P in R-3m, started as R-3m
functional: r2SCAN+D3(BJ)
cell volume per atom: 18 A^3/atom
experiment: P (Cmce): volume 19.03 Å³/atom (293 K, diffraction)

SrCuO2 in P4/mmm, tetragonal, at the lattice parameters of SrAgO2
functional: SevenNet-l3i5 (machine-learned potential)
single-crystal elastic constant C44: 27.13 GPa
Hill-averaged Poisson ratio: 0.208
polycrystalline longitudinal sound velocity: 4.511 km s⁻¹
speed of sound (shear waves, polycrystal): 2.739 km s⁻¹
Debye characteristic temperature from elastic data: 361.3 K

Co7Pt in P-6m2, hexagonal
functional: MACE-MPA-0 (machine-learned potential)
cell volume per atom: 12 A^3/atom

KScPb2O6 in P4/mmm, at 6 GPa
functional: DFT (PBEsol)
cell volume per atom: 14 A^3/atom

CsRbCa2Sb2 in P4mm, on the lattice of CsRbCa2Bi2
functional: DFT (PBEsol)
calculated lowest direct band-gap energy E_dir: 1.589 eV

Li2TaO3 in C2/m, monoclinic, ordered, space group Immm
functional: DFT (PBEsol)
cell volume per atom: 9 A^3/atom

Cu3Ga in Fm-3m, cubic
functional: HISS
calculated energy gap: 0.0 eV

K2SrCd2Te4 in C2/m, monoclinic
functional: DFT (PBEsol)
formation enthalpy: -0.9 eV atom⁻¹

TiTa3Co7Cu in P3m1, trigonal
functional: PET-OMat-S (machine-learned potential)
formation enthalpy: -0.2 eV atom⁻¹

SnHg3S4 in I-42m, tetragonal
functional: SevenNet-0 (machine-learned potential)
energy relative to the I-42m ordering: 0.000 meV per atom

nickel digermanide in Cmce, orthorhombic, +2.25% shear, axes [100] and [010]
functional: SevenNet-0 (machine-learned potential)
strain-induced change in total energy: 0.309 meV per atom
shear stress component: 0.291 GPa

trigonal barium disilicide in P-3m1, trigonal
functional: WC
DOS near E_F (about ±0.2 eV): 0.330 states/eV per atom
average band velocity magnitude at E_F: 5.675 10⁵ m/s

TaNb2VN4 in Pmm2, orthorhombic, (001) biaxial strain, ε = +2%
functional: r2SCAN meta-GGA
remark: without LO-TO splitting
ω_max(Γ): 630 1/cm

CClN in R3m
functional: TASK
direction-averaged hole mass m_h (harmonic mean): 2.309 m_0

TiPtAl2 in P4/mmm, tetragonal
functional: MACE-MPA-0 (machine-learned potential)
single-crystal elastic constant C44: 92.43 GPa
Hill-averaged Poisson ratio: 0.320
polycrystalline longitudinal sound velocity: 5.432 km s⁻¹
speed of sound (shear waves, polycrystal): 2.794 km s⁻¹
Debye characteristic temperature from elastic data: 375.2 K

Ag7Pb3 in C2/m, monoclinic
functional: SevenNet-l3i5 (machine-learned potential)
cell volume per atom: 22 A^3/atom

Ag3Cu in Pmmn
functional: DFT (PBEsol)
remark: without LO-TO splitting
ω_max(Γ): 191 1/cm

Sb7O5F11 in C2, monoclinic, pressurized to 7.5 GPa
functional: DFT (PBEsol)
direction-averaged hole mass m_h (harmonic mean): 4.896 m_0

platinum sesquisulfide in R-3m, rhombohedral, pressurized to 4.5 GPa
functional: r2SCAN+D3(BJ)
cell parameter a: 3.550 Å
unit-cell parameter c: 45.68 Å
ρ_calc: 9.719 g/cm³
mean NN distance: 2.343 Å

Y2Co5P2 in P4/mmm, tetragonal
functional: PBEsol+SOC
DOS near E_F (about ±0.2 eV): 0.645 states/eV per atom
max. atomic spin moment m_s: 0.433 μ_B
maximum on-site orbital magnetic moment (absolute value): 0.034 μ_B

Sc3CoPt2 in P4/mmm, tetragonal, pressurized to 12 GPa
functional: PBEsol+DMFT
largest screened d-shell local moment in the paramagnetic phase: 0.376 μ_B
largest equal-time local magnetic moment of any d shell: 1.467 μ_B
quasiparticle mass enhancement: 1.333

Ti2W2CoAl7 in Imm2, orthorhombic
functional: MS0
DOS near E_F (about ±0.4 eV): 0.687 states/eV per atom

Hf3PdCu2Zn3 in P-62m, hexagonal
functional: r2SCAN meta-GGA
remark: doubtful: it relaxed to a cell whose proportions differ from the given one's by over 8%
DOS near E_F (about ±0.2 eV): 0.702 states/eV per atom

cadmium silicon phosphide in I-42d, tetragonal
functional: OFR2
direction-averaged hole mass m_h (harmonic mean): 0.286 m_0
experiment: hole mass 0.7 m_e (chalcopyrite)

KRb3Li4Te4 in I4mm, tetragonal, (001) biaxial strain, ε = -1%
functional: PET-MAD-S 1.6+D3(BJ) (machine-learned potential)
strain-induced change in total energy: 0.679 meV per atom
mean in-plane stress (negative in compression): -0.361 GPa

SnVMoS6 in P3m1, trigonal, pressurized to 4 GPa
functional: r2SCAN+rVV10
net magnetization: 0.1 μ_B/atom

La2MnZnAs2S2 in P-4m2, +1% biaxial strain in the (100) plane, other dimensions held
functional: r2SCAN meta-GGA
max. atomic spin moment m_s: 4.057 μ_B

Os4Pd5 in I4/mmm, tetragonal
functional: PET-OMat-S (machine-learned potential)
lowest zone-center optical phonon frequency (negative if imaginary): 83.75 1/cm

MnFe5Tl4 in P4/mmm, tetragonal
functional: PBEsol+DMFT
largest screened d-shell local moment in the paramagnetic phase: 2.743 μ_B
largest equal-time local magnetic moment of any d shell: 3.127 μ_B

MnPtCoSn in F-43m
functional: r2SCAN meta-GGA
remark: doubtful: the cell is unstable against strain in DFT
polycrystalline longitudinal sound velocity: 4.583 km s⁻¹
speed of sound (shear waves, polycrystal): 2.270 km s⁻¹
Debye characteristic temperature from elastic data: 305.1 K

V2Pt3S4Se6 in P3m1, trigonal, (0001) biaxial strain, ε = +1.5%
functional: r2SCAN+D3(BJ)
cell volume per atom: 20 A^3/atom

AgHgSI in Pmma, orthorhombic, (001) biaxial strain, ε = +0.8%
functional: evGW0@r2SCAN
calculated lowest direct band-gap energy E_dir: 2.587 eV